DFT (PBEsol) gives Sc₆CoTe₂ in No. 189 (-1% strain applied along the [0001] axis) a mean transverse strain ε_trans of 0.261 %.
DFT (PBE) gives gallium phosphide (GaP) in No. 166 (under biaxial strain of -1.6% in the (101̄0) plane) a strain component in the direction normal to (101̄0) of 0.811 %.
PBE+D4 predicts that Hg3Zn in Fm-3m (remark: doubtful) has a mean carrier speed at the Fermi energy of 12.81 10⁵ m/s.
DFT (r2SCAN) predicts that Ga₂AlAs₂Sb in No. 156 has a bulk modulus K of 67 GPa.
DFT (r2SCAN) predicts that Si3N4 in P63/m (at 15 GPa, started as P63) has a unit-cell parameter a of 7.465 Å, a unit-cell edge length c of 2.858 Å, a theoretical density of 3.378 g/cm^3, an average nearest-neighbor distance of 1.702 Å and a shortest distance between silicon and a neighbouring atom of 1.700 Å. In experiments on Si3N4 (β, P63/m) at ambient pressure, a = 7.608, c = 2.91 Å and the density is 3.1 g/cm³ (ceramic, hot-pressed).
DFT (LDA) gives Zn₅STe₄ in No. 160 an electron band mass of 0.12 m_e.
PET-OMat-S (machine-learned potential) predicts that SrAgOF in No. 129 (at 4 GPa) (remark: without LO-TO splitting) has a highest optical phonon frequency at Γ of 383 cm^-1.
DFT (PBEsol) predicts that SnSi2Ge3 in C222 (+2% biaxial strain in the (001) plane, other dimensions held) has an average nearest-neighbor distance of 2.484 Å, a minimum distance from Ge to its nearest neighbors of 2.451 Å and a longest Ge bond length in the first coordination shell of 2.625 Å.
HSE06@PBE predicts that Rb2SnF6 in P-3 has a theoretical minimum vertical band gap of 7.492 eV.
DFT (PBE) predicts that FePtNi₂ in No. 166 has a DOS within ~0.2 eV of E_F of 1.063 states/eV per atom, a mean carrier speed at the Fermi energy of 3.233 10⁵ m/s, a degree of spin polarisation around E_F of -65.70 %, a maximum atom-resolved spin moment of 2.736 μB, a directionally averaged bare plasma frequency of 6.188 eV and an intraband plasma energy for polarisation parallel to the basal plane of 6.757 eV.
PET-MAD-S 1.6 (machine-learned potential) gives YHf₂Zr in No. 25 a frequency of the lowest Γ-point optical mode (negative values denote imaginary frequencies) of 74.84 cm^-1.
rigid-ion Morse (force field) gives Nd₂NiO₄ in No. 139 (under biaxial strain of +1% in the (110) plane) a mean atomic volume of 14.3 Å³ per atom. In the lab, unstrained Nd2NiO4 (I4/mmm) shows a volume of 12.96 Å³/atom (diffraction).
rVV10 predicts that BiGe₂SbTe₅ in No. 156 has a frequency of the lowest Γ-point optical mode (negative values denote imaginary frequencies) of -57.12 cm^-1.
vdW-DF-cx gives Ge₅SiN₈ in No. 82 (remark: doubtful: it includes the strain energy of another functional's geometry) a formation energy per atom of -0.37 eV per atom.
TPSS predicts that SnSi7C8 in R3m (remark: doubtful: the gap is so narrow that the bands may be inverted) has a direction-averaged hole mass m_h (harmonic mean) of 0.600 m_e.
DFT (PBEsol) predicts that CdCoSeTe in No. 8 has a mean atomic volume of 25.5 Å³ per atom.